| formula | symmetry | case | functional | result | observed |
|---|---|---|---|---|---|
| SiC | R3m | Ga substituting for Si, under -1% of biaxial strain in the (111) plane, 1 in 16 | DFT (PBE) | length of lattice vector a 3.065 Å; c lattice constant 7.647 Å; mean dopant–neighbour distance over the 4 closest atoms 1.996 Å; lattice volume change on a per-atom basis 0.604 % | - |
| SrCu2O3 | Cmmm | - | DFT (PBEsol) | length of lattice vector a 3.916 Å; unit cell dimension b 11.46 Å; c lattice constant 3.498 Å; mass per unit volume 5.557 g/cm3; average distance from each atom to its closest neighbor 2.011 Å; shortest interatomic distance 1.889 Å | a = 3.93 Å (290 K, powder X-ray diffraction, on the paper's own axes) |
| Ni4TiSiO8 | F-43m | - | DFT (PBEsol) | length of lattice vector a 8.147 Å; mass per unit volume 5.389 g/cm3; average distance from each atom to its closest neighbor 1.823 Å; average distance from Ni to its 6 nearest neighbors 2.044 Å | - |
| Zn2SnSiO6 | R3 | Cu substituting for Zn (6-fold site), 1 in 8 | DFT (PBE) | length of lattice vector a 5.134 Å; c lattice constant 13.94 Å; mean dopant–neighbour distance over the 6 closest atoms 2.155 Å; lattice volume change on a per-atom basis -0.117 % | - |